Formula & Space group & Case & Method & Calculated bandgap energy [eV] & experiment \\
\hline
Ag2CuSn & No. 31 & - & DFT (LDA) & 0.00 & - \\
CaF2 & No. 62 & - & r2SCAN+D3(BJ) & 8.67 & CaF2 (fluorite, Fm-3m): band gap = 12.2 eV (low temperature) \\
Ti5RuAl10 & P4mm & - & TPSS & 0.00 & - \\
Ta2AlGe & Immm & - & DFT (PBEsol) & 0.00 & - \\
Ga4GeS8 & No. 12 & - & HSE06@PBE & 1.33 & - \\
Fe2CoNi & P4/mmm & - & optB88-vdW & 0.00 & - \\
hcp Ir & No. 194 & at 15 GPa & DFT (r2SCAN) & 0.00 & Ir (fcc, Fm-3m) at ambient pressure: band gap = 0 eV (a metal, no gap) \\
ScAl3O6 & R3 & - & PBEsol0 & 7.89 & - \\
tetragonal BaTiO3 & No. 99 & - & GW (G0W0@PBE) & 3.30 & band gap = 3.2 eV (tetragonal) \\
YScIn2Al2N6 & No. 156 & - & DFT (PBEsol) & 1.39 & - \\
Cd2ZnSe3 & I-4m2 & -1% biaxial strain in the (001) plane & PBE0@PBE & 2.15 & unstrained Cd2ZnSe3 (alloy, P63mc): band gap = 1.99 eV (295 K, photoluminescence) \\
Ag6Al5InO12 & No. 162 & - & HSE06@PBE & 2.63 & - \\
15R-SiC & No. 160 & - & AM05 & 1.84 & band gap = 3.0 eV (15R, indirect) \\
wurtzite GaP & - & - & PBE0@PBE & 2.70 & GaP (P63mc): band gap = 2.19 eV (nanostructure, film, 10 K, photoluminescence excitation) \\
In5GaTe2Se4 & - & freestanding sheet, +3% biaxial strain in its plane & HSE06+D3(BJ) & 1.74 & - \\
PbMgFeH6 & No. 216 & at 4 GPa & HSEsol & 2.24 & - \\